According to rev-vdW-DF2, gallium aluminum selenide (GaAlSe2) in P-6m2, no. 187 has an average volume per atom of 25.0 A^3/atom.

At the PET-MAD-S 1.6 (machine-learned potential) level, Cl2Po in Fm-3m, no. 225 shows an average volume per atom of 28.9 A^3/atom. Experimentally, Cl2Po (Pmmm) has a volume of 23.77 Å³/atom (diffraction).

According to CHGNet 0.3.0 (machine-learned potential), As2Ga5Sb3 in R3m, no. 160 (+1.5% biaxial strain parallel to (0001)) has an average volume per atom of 27.7 A^3/atom.

At the PET-OMat-S (machine-learned potential) level, Al2CoCuRu2Ti2 in P-4m2, no. 115 shows an average volume per atom of 13.6 A^3/atom.